* TiAl3-type VPt3, [110] axis strained uniaxially by +1.5%: r2SCAN+D3(BJ) net magnetization 0.26 μB/atom [experiment: unstrained VPt3 (I4/mmm): saturation moment per atom = 0.025 μB (4.2 K, high-field magnetization to 150 kOe)]
* MgP4 (P21/c): r²SCAN lowest ω_opt(Γ) (< 0 if imaginary) 128.0 cm⁻¹, isotropic average of the lattice thermal conductivity tensor at 300 K 7.911 W/mK, isotropic average of the lattice thermal conductivity tensor at 300 K in the absence of isotopic disorder 7.981 W/mK
* SrCuGe (P6_3/mmc, hexagonal): BEEF-vdW (remark: without LO-TO splitting) top zone-centre optical mode 206 cm⁻¹
* Ba2SiO4 (dibarium silicate) (I4/mmm, tetragonal): G0W0+BSE n at 589 nm including e–h interaction 2.048 [experiment: Ba2SiO4 (Pnma): refractive index = 1.81 (at 589 nm, least principal value)]
* GeSiC2 (R3m, rhombohedral), [0001] axis strained uniaxially by +0.5%: r²SCAN (remark: without LO-TO splitting) top zone-centre optical mode 893 cm⁻¹
* YRuIrGa2 (I-4m2, tetragonal): SOGGA ΔHf -0.53 eV per atom
* Mg3NCl2I (Pm): PBEsol+SOC calculated band-gap energy 2.10 eV
* BaWO4 (barium tungsten oxide) (P2_1/m, monoclinic): Hartree-Fock calculated Eg^dir 11.76 eV
* InGaAlAs3 (Cc): SCAN0 calculated band-gap energy 2.26 eV
* Cu2ZnI4 (P-42m, tetragonal): LDA (remark: doubtful) electron effective mass m* 0.22 m_e
* AlSCl (P21/m): r2SCAN+D3(BJ) lowest ω_opt(Γ) (< 0 if imaginary) 80.08 cm⁻¹
* ScInAl2N4 (P-4m2, tetragonal), 2.5 GPa: PBEsol (remark: without LO-TO splitting) top zone-centre optical mode 747 cm⁻¹
* PtPbF6 (R-3, rhombohedral): HSE06 volume 17.7 Å³/atom
* CoPt3Si8 (Pm-3m, cubic): PBEsol bulk modulus B 175 GPa
* RbKPdBr4 (Pmmm): PET-OMAD-S+D3(BJ) (machine-learned potential) volume 31.8 Å³/atom
* Rh5Cd (P4/mmm, tetragonal): TASK calculated band-gap energy 0.00 eV
* In2GaP2Sb (I-4m2, tetragonal): PBEsol C44 33.37 GPa, Poisson's ratio from the Hill-averaged bulk and shear moduli 0.299, empirical Vickers hardness estimate 4.223 GPa, speed of sound (longitudinal, polycrystalline) 4.372 km s⁻¹, transverse acoustic velocity vT in polycrystalline form 2.343 km s⁻¹, elastic Debye temperature θD 262.1 K
* TiNiGe (Pnma, orthorhombic), +2% strain along [010], no Poisson relaxation: r²SCAN mean nearest-neighbour (NN) spacing 2.458 Å, d_min(Ge–first shell) 2.373 Å, distance from Ge to its farthest first-shell neighbor 2.705 Å
* Mo2PtNi (Pmm2, orthorhombic): PBEsol bulk modulus B 284 GPa
* HfTiS2Se2 (P2/m): r2SCAN+D3(BJ) a-axis length 5.987 Å, unit-cell parameter b 3.588 Å, c-axis length 6.212 Å, volumetric mass density 5.581 g/cm^3, mean nearest-neighbour (NN) spacing 2.499 Å, avg. distance from Ti to its 6 NNs 2.525 Å
* SiGe9 (R3m, rhombohedral): MACE-MPA-0 (machine-learned potential) (remark: without LO-TO splitting) top zone-centre optical mode 345 cm⁻¹
* CuAg2Pd (I4/mmm, tetragonal): PET-MAD-S 1.6 (machine-learned potential) (remark: without LO-TO splitting) top zone-centre optical mode 198 cm⁻¹
* FrInO2 (I-42d), +1% uniaxial strain along [100]: PET-MAD-S 1.6 (machine-learned potential) ΔE vs. the undeformed cell 0.464 meV atom⁻¹, axial stress under uniaxial loading (tensile positive) 0.653 GPa
* SrVNiAs2 (I-4m2, tetragonal): MACE-MPA-0 (machine-learned potential) bulk modulus B 60 GPa